Simulation summary

r²SCAN+rVV10 gives RuSbBr₆ [P-31m, #162] (using the RuIrBr₆ cell parameters) a density of electronic states g(E) within roughly 0.2 eV on either side of the Fermi level of 0.655 states/eV per atom, a spin polarization around the Fermi energy of -66.46 % and a max. atomic spin moment ms of 0.540 μ_B. r2SCAN meta-GGA predicts that Hf₂HF [P-4m2, #115] (under an applied pressure of 6 GPa) has a density of electronic states g(E) within roughly 0.2 eV on either side of the Fermi level of 0.458 states/eV per atom and an average band velocity magnitude at EF of 3.504 10⁵ m/s. DFT-LDA predicts that Ge₂Al₂Se₅ [P-3m1, #164] (remark: doubtful) has a density of electronic states g(E) within roughly 0.2 eV on either side of the Fermi level of 0.046 states/eV per atom. LDA (VWN) gives TiNbRu4 [F-43m] a density of electronic states g(E) within roughly 0.2 eV on either side of the Fermi level of 1.136 states/eV per atom. r2SCAN meta-GGA predicts that RuB₂ [Pmmn, #59] (-2.4% uniaxial deformation along [100]) has a density of electronic states g(E) within roughly 0.2 eV on either side of the Fermi level of 0.177 states/eV per atom, a strain energy of 6.747 meV atom⁻¹ and a uniaxial stress σ (positive in tension) of -10.51 GPa. DFT (PBEsol) predicts that ZrNiAl-type SnPdLa has a density of electronic states g(E) within roughly 0.2 eV on either side of the Fermi level of 0.295 states/eV per atom. r2SCAN meta-GGA predicts that ordered Ta₁.₅Nb₁.₅Si₂ [Amm2, #38] (-1.6% equibiaxial strain in (001)) has a density of electronic states g(E) within roughly 0.2 eV on either side of the Fermi level of 0.581 states/eV per atom, a strain energy of 10.32 meV atom⁻¹ and a mean in-plane normal stress in the tension-positive convention of -6.674 GPa. DFT (PBE) predicts that Ta₆CN₂ [P312, #149] (+0.8% equibiaxial strain in (10-10)) has a density of electronic states g(E) within roughly 0.2 eV on either side of the Fermi level of 0.310 states/eV per atom, a strain energy of 2.886 meV atom⁻¹ and a mean in-plane normal stress in the tension-positive convention of 4.193 GPa. r2SCAN meta-GGA predicts that CoIr2 [P-3m1] has a density of electronic states g(E) within roughly 0.2 eV on either side of the Fermi level of 0.943 states/eV per atom, an average band velocity magnitude at EF of 4.884 10⁵ m/s, a spin polarization around the Fermi energy of -21.56 % and a max. atomic spin moment ms of 1.822 μ_B. WC predicts that NbFePb₂O₆ [Pmm2, #25] (using the Ba₂FeNbO₆ cell parameters) has a density of electronic states g(E) within roughly 0.2 eV on either side of the Fermi level of 0.205 states/eV per atom, a spin polarization around the Fermi energy of -57.31 % and a max. atomic spin moment ms of 3.522 μ_B. When unstrained PbFe0.5Nb0.5O3 (alloy, rhombohedral perovskite, R3) is measured, the ordered moment is 2.55 μB (polycrystal, for Fe, 4.2 K, neutron diffraction). DFT (PBEsol) gives ordered Si₀.₅Sn₀.₅ [R3m, #160] a density of electronic states g(E) within roughly 0.2 eV on either side of the Fermi level of 0.134 states/eV per atom. DFT (PBE) gives GeC [P-6m2, #187] a density of electronic states g(E) within roughly 0.2 eV on either side of the Fermi level of 0.389 states/eV per atom, an average band velocity magnitude at EF of 9.893 10⁵ m/s and an energy relative to the Pm phase of 814.9 meV atom⁻¹. r2SCAN meta-GGA predicts that beta-FeB [Pnma, #62] (+1% equibiaxial strain in (001)) has a density of electronic states g(E) within roughly 0.2 eV on either side of the Fermi level of 0.570 states/eV per atom, a spin polarization around the Fermi energy of -44.20 % and a max. atomic spin moment ms of 2.110 μ_B. Experimentally, unstrained FeB (Pnma) has an ordered moment of 1.1 μB (for Fe, 4 K, magnetisation). r2SCAN meta-GGA gives ZrN [P6₃/mmc, #194] a density of electronic states g(E) within roughly 0.2 eV on either side of the Fermi level of 0.317 states/eV per atom and an average band velocity magnitude at EF of 4.877 10⁵ m/s. DFT (PBEsol) predicts that MoW₂Ge₃Si₃ [Cm, #8] (-1.5% uniaxial deformation along [001]) has a density of electronic states g(E) within roughly 0.2 eV on either side of the Fermi level of 0.149 states/eV per atom, a strain energy of 4.569 meV atom⁻¹ and a uniaxial stress σ (positive in tension) of -6.906 GPa. r2SCAN meta-GGA gives SnMg₃Se₂Te₂ [Pmmm, #47] (+2.25% uniaxial deformation along [001]) a density of electronic states g(E) within roughly 0.2 eV on either side of the Fermi level of 0.044 states/eV per atom, a strain energy of 3.363 meV atom⁻¹ and a uniaxial stress σ (positive in tension) of 1.885 GPa. DFT (PBEsol) gives ordered In₀.₂₅Ga₀.₇₅N [Pm-3m, #221] a density of electronic states g(E) within roughly 0.2 eV on either side of the Fermi level of 0.073 states/eV per atom. r2SCAN meta-GGA predicts that SnNbPb₂O₆ [Fm-3m, #225] has a density of electronic states g(E) within roughly 0.2 eV on either side of the Fermi level of 0.439 states/eV per atom. r²SCAN+rVV10 predicts that Pt₂Pd₄Si₃ [Amm2, #38] has a density of electronic states g(E) within roughly 0.2 eV on either side of the Fermi level of 0.192 states/eV per atom. DFT-LDA gives OsMoSe₂Te₂ [P2/m, #10] a density of electronic states g(E) within roughly 0.2 eV on either side of the Fermi level of 0.549 states/eV per atom. DFT-LDA predicts that Al₄NiIrRu₂ [R-3m, #166] has a density of electronic states g(E) within roughly 0.2 eV on either side of the Fermi level of 0.175 states/eV per atom. DFT (PBEsol) gives PtLa₃ [P6₃/mmc, #194] (remark: doubtful) a density of electronic states g(E) within roughly 0.2 eV on either side of the Fermi level of 1.349 states/eV per atom. PW91 gives Ga₂CuNaO₄ [P-6m2, #187] (remark: doubtful) a density of electronic states g(E) within roughly 0.2 eV on either side of the Fermi level of 0.098 states/eV per atom. WC gives MgCuPCl [I-4m2] a density of electronic states g(E) within roughly 0.2 eV on either side of the Fermi level of 0.469 states/eV per atom. vdW-DF2 gives TiSi [Cmmm, #65] (+1% equibiaxial strain in (100)) a density of electronic states g(E) within roughly 0.2 eV on either side of the Fermi level of 0.650 states/eV per atom, a strain energy of 1.649 meV atom⁻¹ and a mean in-plane normal stress in the tension-positive convention of 1.519 GPa. r2SCAN meta-GGA gives Ir2GeSi [Pmn21] a density of electronic states g(E) within roughly 0.2 eV on either side of the Fermi level of 0.437 states/eV per atom. DFT (PBEsol) predicts that B1 ZrC (+1.5% uniaxial deformation along [001]) has a density of electronic states g(E) within roughly 0.2 eV on either side of the Fermi level of 0.156 states/eV per atom and an average band velocity magnitude at EF of 5.480 10⁵ m/s. AM05 gives WC-type MoN a density of electronic states g(E) within roughly 0.2 eV on either side of the Fermi level of 0.533 states/eV per atom and an average band velocity magnitude at EF of 6.394 10⁵ m/s. DFT-LDA predicts that ordered Hf₀.₅Ti₀.₅Ge [Pmma, #51] (+1.5% equibiaxial strain in (001)) has a density of electronic states g(E) within roughly 0.2 eV on either side of the Fermi level of 0.471 states/eV per atom, a strain energy of 6.159 meV atom⁻¹ and a mean in-plane normal stress in the tension-positive convention of 3.349 GPa. DFT-LDA gives FeCuI₄ [Cm, #8] (-1.5% equibiaxial strain in (001)) a density of electronic states g(E) within roughly 0.2 eV on either side of the Fermi level of 1.160 states/eV per atom, a spin polarization around the Fermi energy of -37.59 % and a max. atomic spin moment ms of 3.226 μ_B. rSCAN gives CSi₃ [R3m, #160] a density of electronic states g(E) within roughly 0.2 eV on either side of the Fermi level of 0.159 states/eV per atom and an average band velocity magnitude at EF of 6.626 10⁵ m/s. DFT (PBE) gives Mo₃NbTa [R3m, #160] (+2.4% uniaxial deformation along [1-100]) a density of electronic states g(E) within roughly 0.2 eV on either side of the Fermi level of 0.541 states/eV per atom, a strain energy of 6.072 meV atom⁻¹ and a uniaxial stress σ (positive in tension) of 5.022 GPa.